First-principles data

| compound | symmetry | case | functional | remark | calculated band gap [eV] | measured |
|---|---|---|---|---|---|---|
| Cu2ZnIn2Se2S3 | Cm | - | hybrid DFT (HSE06) | - | 1.07 | - |
| YRh2NiB | P4/mmm | +2% [100] uniaxial strain, lateral dimensions fixed | LAK | - | 0.00 | - |
| BaSr2Bi2 | P-3m1 | using the BaSr2Sb2 cell parameters | B1WC | - | 0.92 | - |
| La2O2Se | I4/mmm | -1% (001) biaxial strain | AM05 | - | 2.45 | - |
| In2P2S2Te3Se3 | P1 | - | DFT (r2SCAN) | - | 1.25 | - |
| HfTa2Nb3C6 | P4/mmm | - | HISS | - | 0.00 | - |
| TiZrSSe3 | P1 | - | HSE06+D3(BJ) | - | 0.75 | - |
| Y2ZnIn | I4/mmm | - | LDA (VWN) | - | 0.00 | - |
| Cd5S3Se2 | I-4m2 | - | DD-RSH-CAM | - | 2.17 | - |
| AlTaO4 | I41/a | - | GW (G₀W₀@r2SCAN) | - | 5.40 | - |
| Cu2B2S3Se | C2 | +2% (001) biaxial strain, out-of-plane dimension fixed | DD-RSH-CAM | - | 3.03 | - |
| KLiPdCl6 | P312 | -2.4% biaxial strain in the (11-20) plane | DD-RSH-CAM | - | 4.11 | - |
| Mg3V2O8 | Cmce | -1% biaxial strain in the (001) plane | DD-RSH-CAM | - | 7.00 | unstrained Mg3V2O8 (Cmce): optical gap 3.85 eV (fundamental absorption boundary, optical absorption) |
| In3Cr2NiO6 | C2/m | - | hybrid DFT (HSE06) | not the ground state | 0.00 | - |
| InGaYP3 | P63mc | - | HSE12 | - | 1.58 | - |
| MgZn3O4 | P3m1 | - | WC | - | 1.31 | Mg0.25Zn0.75O (alloy, wurtzite, P63mc): band gap 3.8 eV (film, 300 K, optical absorption) |
| V3InO6 | R3 | - | SOGGA | - | 0.00 | - |
| NiCuIn | Amm2 | - | OFR2 | - | 0.00 | - |
| Rb2TiBr6 | I4/m | - | GW (G₀W₀@HSE06) | - | 3.81 | - |
| Cu2TlAlS4 | I-4 | - | hybrid DFT (HSE06) | - | 1.33 | - |
| BaMg2AgGa | I4mm | using the BaMg2InGa cell parameters | AM05 | - | 0.00 | - |
| hexagonal LiO | P63/mmc | +1.6% biaxial strain in the (10-10) plane, other dimensions held | DD-PBE0 | - | 5.76 | unstrained LiO (P63/mmc): optical gap 3.0 eV (powder, 295 K, UV/Vis diffuse reflectance) |
| Mg3Cd2O5 | R-3m | - | MS0 | - | 2.18 | - |
| CdAlBiTe | R3m | - | M08-HX | - | 2.55 | - |
| Na2CdGeTe2Se2 | C2 | using the Ag2CdGeTe2Se2 cell parameters | PBE0 | - | 2.40 | - |
| cubic CdS | F-43m | +3% shear deformation between [110] and [001] | evGW@r2SCAN | - | 2.42 | unstrained CdS (sphalerite, F-43m): band gap 2.4 eV |
| CsRbTeF6 | P3 | +1% (0001) biaxial strain | DD-RSH-CAM | - | 9.10 | - |
| AgIn3Sb2Te2 | P-4m2 | +2% biaxial strain in the (001) plane | GAM | - | 0.00 | - |
| Mg3CuS3Se | Cm | using the Mg3CdS3Se cell parameters | r2SCAN+SOC | - | 0.00 | - |
| TaCo2In | Fm-3m | - | hybrid DFT (HSE06) | - | 0.00 | - |
| CdHgS2 | P-4m2 | - | hybrid DFT (HSE06) | - | 1.14 | - |
| Ti3Ir2Ge3 | P-62m | - | hybrid DFT (HSE06) | - | 0.00 | - |